First-principles data

P (phosphorus) [I4/mmm, no. 139]
functional: rev-vdW-DF2
density: 3.309 g cm⁻³
average nearest-neighbour interatomic distance: 2.383 Å
unit-cell edge length a: 2.383 Å
unit-cell edge length c: 5.474 Å
average P-site bond length (4 nearest neighbors): 2.383 Å
measured: P (phase not stated): density 1.83 g/cm³ (293 K)

AgAlZr2O6 [Pmm2]
functional: DFT-r2SCAN
density: 5.112 g cm⁻³
average nearest-neighbour interatomic distance: 1.989 Å
unit-cell edge length a: 3.589 Å
b: 9.177 Å
unit-cell edge length c: 4.076 Å
average Ag-site bond length (8 nearest neighbors): 2.625 Å

Ca3Mo2O7 [I4/mmm, no. 139]
functional: DFT-r2SCAN
density: 4.659 g cm⁻³
average nearest-neighbour interatomic distance: 2.072 Å
unit-cell edge length a: 3.924 Å
unit-cell edge length c: 19.63 Å
average Mo-site bond length (6 nearest neighbors): 1.968 Å

MnFe3N4 [P-43m, no. 215]
functional: DFT-r2SCAN
density: 5.994 g cm⁻³
average nearest-neighbour interatomic distance: 1.834 Å
unit-cell edge length a: 4.257 Å
average Mn-site bond length (4 nearest neighbors): 1.904 Å

Rh2CuNiAl2 [Cmcm, no. 63]
functional: DFT-r2SCAN
density: 6.927 g cm⁻³
average nearest-neighbour interatomic distance: 2.462 Å
unit-cell edge length a: 8.615 Å
b: 7.789 Å
unit-cell edge length c: 5.459 Å

AuNi2Sn2 [Pmma]
functional: DFT-r2SCAN
density: 11.01 g cm⁻³
average nearest-neighbour interatomic distance: 2.613 Å
unit-cell edge length a: 5.437 Å
b: 4.210 Å
unit-cell edge length c: 7.272 Å
average Ni-site bond length (first coordination sphere): 2.694 Å

Li2RuO3 [C2/m]
functional: DFT-r2SCAN
density: 5.321 g cm⁻³
average nearest-neighbour interatomic distance: 1.972 Å
unit-cell edge length a: 4.742 Å
b: 8.779 Å
unit-cell edge length c: 5.115 Å
angle between the a and c axes of the conventional cell: 107.2 deg
measured: a = 5.021, b = 8.755 Å (single crystal, 100 K, single-crystal diffraction, on the paper's own axes)

Ru2Ni [Pnma, no. 62]
functional: DFT-r2SCAN
density: 11.41 g cm⁻³
average nearest-neighbour interatomic distance: 2.580 Å
unit-cell edge length a: 5.228 Å
b: 3.682 Å
unit-cell edge length c: 7.884 Å
average Ru-site bond length (12 nearest neighbors): 2.614 Å

Mo3Mg [Pm-3n, no. 223]
functional: DFT-r2SCAN
density: 8.217 g cm⁻³
average nearest-neighbour interatomic distance: 2.582 Å
unit-cell edge length a: 5.015 Å
average Mg-site bond length (12 nearest neighbors): 2.804 Å

NbTaAl [P6_3/mmc, no. 194]
functional: DFT-r2SCAN
density: 9.755 g cm⁻³
average nearest-neighbour interatomic distance: 2.701 Å
unit-cell edge length a: 4.656 Å
unit-cell edge length c: 5.456 Å
average Nb-site bond length (11 nearest neighbors): 2.873 Å

Sr2LuFeO6 [Fm-3m, no. 225]
functional: DFT-r2SCAN
density: 6.572 g cm⁻³
average nearest-neighbour interatomic distance: 2.074 Å
unit-cell edge length a: 7.976 Å
average Lu-site bond length (6 nearest neighbors): 2.138 Å

RbKCo4Te4 [C2/m, no. 12], ferromagnetic (110) planes stacked antiferromagnetically
functional: DFT-PBEsol
density: 6.350 g cm⁻³
average nearest-neighbour interatomic distance: 2.682 Å

AgAuAl [Amm2]
functional: DFT-r2SCAN
density: 11.24 g cm⁻³
average nearest-neighbour interatomic distance: 2.690 Å
unit-cell edge length a: 9.339 Å
b: 4.641 Å
unit-cell edge length c: 9.051 Å

TlCuBrI [P3m1, no. 156]
functional: DFT-r2SCAN
density: 5.535 g cm⁻³
average nearest-neighbour interatomic distance: 2.679 Å
unit-cell edge length a: 4.329 Å
unit-cell edge length c: 8.777 Å
average Tl-site bond length (4 nearest neighbors): 3.243 Å

Au2HgSiSeTe3 [P1, no. 1]
functional: DFT-PBEsol
density: 7.862 g cm⁻³
average nearest-neighbour interatomic distance: 2.535 Å
unit-cell edge length a: 7.019 Å
b: 7.163 Å
unit-cell edge length c: 9.295 Å
average Au-site bond length (first coordination sphere): 2.753 Å

Sc2Ag2Cu2CdIn [P-4m2]
functional: DFT-r2SCAN
density: 7.784 g cm⁻³
average nearest-neighbour interatomic distance: 2.833 Å
average Cd-site bond length (8 nearest neighbors): 2.831 Å

Cd4Pd6SnPb [C2/m, no. 12]
functional: DFT-r2SCAN
density: 11.12 g cm⁻³
average nearest-neighbour interatomic distance: 2.767 Å
unit-cell edge length a: 13.89 Å
b: 4.618 Å
unit-cell edge length c: 8.042 Å
angle between the a and c axes of the conventional cell: 125.1 deg

AgTlS2 [R-3m]
functional: DFT-r2SCAN
density: 7.564 g cm⁻³
average nearest-neighbour interatomic distance: 2.728 Å
unit-cell edge length a: 3.890 Å
unit-cell edge length c: 18.92 Å
average Tl-site bond length (6 nearest neighbors): 2.777 Å

TiPd2Al [P6_3/mmc, no. 194]
functional: DFT-r2SCAN
density: 7.554 g cm⁻³
average nearest-neighbour interatomic distance: 2.593 Å
unit-cell edge length a: 4.207 Å
unit-cell edge length c: 8.253 Å
average Ti-site bond length (8 nearest neighbors): 2.778 Å

SbTeO [I4/mmm]
functional: DFT-r2SCAN
density: 6.649 g cm⁻³
average nearest-neighbour interatomic distance: 2.454 Å
unit-cell edge length a: 3.963 Å
unit-cell edge length c: 16.88 Å
average Te-site bond length (first coordination sphere): 2.742 Å

SrPdFeAl5 [Imm2, no. 44]
functional: DFT-r2SCAN
density: 4.290 g cm⁻³
average nearest-neighbour interatomic distance: 2.561 Å
unit-cell edge length a: 4.044 Å
b: 7.374 Å
unit-cell edge length c: 9.988 Å
average Fe-site bond length (7 nearest neighbors): 2.507 Å

PtS2F2 [C2/m, no. 12]
functional: r2SCAN+rVV10
density: 5.264 g cm⁻³
average nearest-neighbour interatomic distance: 1.965 Å
unit-cell edge length a: 7.185 Å
b: 3.131 Å
unit-cell edge length c: 8.797 Å
angle between the a and c axes of the conventional cell: 108.6 deg

CoPb8 [P-62m, no. 189]
functional: DFT-PBEsol
density: 11.55 g cm⁻³
average nearest-neighbour interatomic distance: 3.039 Å
unit-cell edge length a: 8.907 Å
unit-cell edge length c: 3.592 Å
average Pb-site bond length (first coordination sphere): 3.298 Å

Li8Cu [I4/mmm], +1% biaxial strain in the (100) plane
functional: DFT-r2SCAN
density: 1.228 g cm⁻³
average nearest-neighbour interatomic distance: 2.761 Å
minimum distance from Cu to its nearest neighbors: 2.792 Å

FeSc2Si2 [Immm, no. 71]
functional: DFT-r2SCAN
density: 4.219 g cm⁻³
average nearest-neighbour interatomic distance: 2.498 Å
unit-cell edge length a: 3.864 Å
b: 4.957 Å
unit-cell edge length c: 8.299 Å
average Sc-site bond length (15 nearest neighbors): 3.031 Å

Pt3CoCu6Al2 [Cm, no. 8]
functional: DFT-r2SCAN
density: 11.61 g cm⁻³
average nearest-neighbour interatomic distance: 2.548 Å
unit-cell edge length a: 13.33 Å
b: 3.745 Å
unit-cell edge length c: 7.352 Å
angle between the a and c axes of the conventional cell: 122.7 deg

NbV4Rh [F-43m, no. 216], +3% strain applied along the [001] axis
functional: DFT-r2SCAN
density: 7.707 g cm⁻³
average nearest-neighbour interatomic distance: 2.586 Å
minimum distance from Rh to its nearest neighbors: 2.878 Å
distance from Rh to its farthest first-shell neighbor: 3.036 Å
mean ε_trans: -1.033 %

C12H14N4O6Hg [P-1]
functional: r2SCAN+D3(BJ)
density: 2.377 g cm⁻³
average nearest-neighbour interatomic distance: 1.180 Å
unit-cell edge length a: 5.005 Å
b: 6.417 Å
unit-cell edge length c: 12.45 Å
average Hg-site bond length (6 nearest neighbors): 2.411 Å

CoRhAl4 [Cmmm, no. 65]
functional: DFT-r2SCAN
density: 5.618 g cm⁻³
average nearest-neighbour interatomic distance: 2.550 Å
unit-cell edge length a: 4.391 Å
b: 8.279 Å
unit-cell edge length c: 4.387 Å
average Co-site bond length (14 nearest neighbors): 2.749 Å

NiAs-type scandium monotelluride [P6_3/mmc, no. 194], -2.4% strain applied along the [11-20] axis
functional: DFT-r2SCAN
density: 5.627 g cm⁻³
average nearest-neighbour interatomic distance: 2.939 Å
minimum distance from Sc to its nearest neighbors: 2.939 Å
distance from Sc to its farthest first-shell neighbor: 2.953 Å
mean ε_trans: 0.671 %
measured: unstrained ScTe (hexagonal, P63/mmc): density 5.65 g/cm³ (298 K)

Hg4GeSTe4 [I4mm, no. 107]
functional: DFT-PBEsol
density: 8.791 g cm⁻³
average nearest-neighbour interatomic distance: 2.767 Å
unit-cell edge length a: 4.081 Å
unit-cell edge length c: 32.15 Å
average Hg-site bond length (6 nearest neighbors): 3.032 Å

Hf5ZrC2 [C2]
functional: DFT-r2SCAN
density: 11.52 g cm⁻³
average nearest-neighbour interatomic distance: 2.270 Å
unit-cell edge length a: 9.807 Å
b: 5.626 Å
unit-cell edge length c: 6.181 Å
angle between the a and c axes of the conventional cell: 121.6 deg